monoclinic NaSbO₂ (sodium antimonite) (C2/c) / HSE06 / volume: 16.4 Å³ per atom
rhombohedral Li₃Al₂ (R-3m) / r²SCAN / volume: 16.2 Å³ per atom
IrBe3 (P63/mmc) / r²SCAN / volume: 9.5 Å³ per atom
monoclinic ThMoCN₂ (Cc) / r²SCAN / volume: 13.5 Å³ per atom
PtZnSn (F-43m) / r²SCAN / volume: 19.5 Å³ per atom
orthorhombic Li₃YBi₂ (Pmn2₁) / r2SCAN+rVV10 / volume: 23.5 Å³ per atom
hexagonal ErIrSn (P-62m) / r²SCAN / volume: 20.6 Å³ per atom
InAlTeO6 (P312) / HSE06 / volume: 11.0 Å³ per atom
hexagonal BaTiS₃ (barium titanium sulfide) (P6₃mc) / r²SCAN / volume: 23.4 Å³ per atom [measured: BaTiS3 (P63/mmc): volume 22.92 Å³/atom (diffraction)]
trigonal Hg(IO₃)₂ (mercuric iodate) (P3) / r2SCAN+rVV10 / volume: 14.6 Å³ per atom [measured: Hg(IO3)2 (P21): volume 15.72 Å³/atom (diffraction)]
marcasite-type osmium diphosphide / r²SCAN / volume: 14.8 Å³ per atom [measured: volume 14.64 Å³/atom (diffraction)]
pyrite-type osmium ditelluride / r2SCAN+rVV10 / volume: 22.0 Å³ per atom [measured: volume 21.81 Å³/atom (diffraction)]
LiSc4Se5 (R-3m) / r2SCAN+rVV10 / volume: 20.2 Å³ per atom
orthorhombic NaTaS₃ (Cmcm) / r²SCAN / volume: 19.5 Å³ per atom
orthorhombic WOCl₃ (tungsten oxytrichloride) (Imm2) / r2SCAN+D4 / volume: 22.8 Å³ per atom
LuBeF5 (Pnma) / r²SCAN / volume: 12.5 Å³ per atom
SbS2 (C2/m) / r2SCAN+rVV10 / volume: 25.1 Å³ per atom
rhombohedral Li₃PdHF₂ (R-3m) / r²SCAN / volume: 9.2 Å³ per atom
ScCl3 (R-3) / rev-vdW-DF2 / volume: 25.6 Å³ per atom [measured: volume 26.11 Å³/atom (293 K, diffraction)]
orthorhombic TlAlS₂ (Pnma) / r2SCAN+rVV10 / volume: 24.7 Å³ per atom
hexagonal LiMnB₄ (P6/mmm) / r²SCAN / volume: 8.4 Å³ per atom
LaZnGa3 (I-4m2) / r²SCAN / volume: 19.8 Å³ per atom
orthorhombic CsTaF₆ (cesium hexafluorotantalate) (Iba2), no spin / r²SCAN / volume: 20.5 Å³ per atom
tetragonal K₂Hf₂CBi₂ (I4/mmm) / LDA / volume: 25.7 Å³ per atom
rhombohedral Cs₃PO₄ (cesium phosphate) (R3) / r²SCAN / volume: 22.5 Å³ per atom
rhombohedral InTe (indium monotelluride) (R-3m) / r²SCAN / volume: 37.6 Å³ per atom [measured: InTe (Fm-3m): volume 29.22 Å³/atom (diffraction)]
SiCl4 (I41/amd) / r2SCAN+rVV10 / volume: 29.1 Å³ per atom
monoclinic SbTeI (antimony telluroiodide) (C2/m) / r2SCAN+D4 / volume: 36.3 Å³ per atom [measured: volume 34.63 Å³/atom (diffraction)]
tetragonal LiBa₂LaPb₂ (P-4m2) / PBE / volume: 38.1 Å³ per atom
orthorhombic LaPS₄ (Pnnm) / r2SCAN+rVV10 / volume: 24.3 Å³ per atom
monoclinic CsInSBr₂ (Cm) / r2SCAN+rVV10 / volume: 33.9 Å³ per atom
Mg2Ni3Be (R-3m) / r²SCAN / volume: 12.3 Å³ per atom